DFT results

LiCrPBr (P3m1), +3% biaxial strain in the (0001) plane | PBE | magnetization M 0.75 Bohr magnetons per atom
IrSn<sub>4</sub> (Ccce), +0.75% biaxial strain in the (001) plane | MACE-MPA-0 (machine-learned potential) | strain energy per atom 0.933 meV per atom | average in-plane stress (tensile positive) 0.835 GPa
chromia (Cr<sub>2</sub>O<sub>3</sub>) (R-3c) | TPSS | calculated minimum direct band gap 2.074 eV [lab value: Cr2O3 (corundum, R-3c): smallest direct gap 3.2 eV (film, 300 K, UV-Vis-IR absorption)]
GaAlAsSb (R3m) | HSE06@PBE | calculated electronic band gap 0.81 eV
LiMg<sub>7</sub> (P-6m2), +0.5% biaxial strain in the (0001) plane | CHGNet 0.3.0 (machine-learned potential) | V/N 22.6 Å³ per atom
SnPbSi (P3m1) | PET-OMAD-S (machine-learned potential) (remark: without LO-TO splitting) | highest-frequency Γ mode without LO–TO splitting 401 cm^-1
Hf<sub>3</sub>Ge<sub>2</sub> (P4/mbm), -3% biaxial strain in the (110) plane | PBE | DOS within ~0.2 eV of E<sub>F</sub> 0.671 states/eV per atom
L12 LuPd<sub>3</sub> | WC | DOS within ~0.2 eV of E<sub>F</sub> 0.589 states/eV per atom | average Fermi velocity 4.028 10⁵ m/s
WSnSe<sub>4</sub> (Pmn2<sub>1</sub>) | rev-vdW-DF2 | first-shell Sn bond distance (max.) 2.900 angstrom
CaTiAsI (Pmm2) | r2SCAN | magnetization M 0.50 Bohr magnetons per atom
Ag<sub>2</sub>CoSnO<sub>4</sub> (C2/m), spins alternating (110) planes | PBE | density 6.828 g/cc | mean nearest-neighbor separation 2.100 angstrom
vacancy-ordered double perovskite cesium hexachloromolybdate(IV) | PBE | V/N 32.9 Å³ per atom [lab value: volume 29.58 Å³/atom (293 K, diffraction)]
ordered GaTe<sub>0.5</sub>Se<sub>0.5</sub> (R3m), -2.25% biaxial strain in the (0001) plane, other dimensions held | MACE-MPA-0+D3(BJ) (machine-learned potential) | strain energy per atom 8.403 meV per atom | average in-plane stress (tensile positive) -2.321 GPa
iron monosilicide (FeSi) (Pm-3m) | PBE (remark: doubtful: it includes the strain energy of another functional's geometry) | E<sub>form</sub> -0.47 eV/atom [lab value: FeSi (P213): formation enthalpy -80.39 kJ/mol, or -0.4166 eV/atom (298 K, calorimetry by Körber and Oelsen)]
manganese telluride (MnTe) (P6<sub>3</sub>/mmc) | PBEsol | V/N 21.1 Å³ per atom [lab value: MnTe (Fm-3m): volume 26.73 Å³/atom (diffraction)]
MnFeCr<sub>4</sub>S<sub>8</sub> (F-43m), -1% uniaxial strain along [110] | PBEsol (remark: not the ground state) | density 3.966 g/cc | mean nearest-neighbor separation 2.318 angstrom | shortest bond length from Mn to its first coordination sphere 2.311 angstrom | first-shell Mn bond distance (max.) 2.316 angstrom | avg. transverse strain ε<sub>T</sub> 0.316 %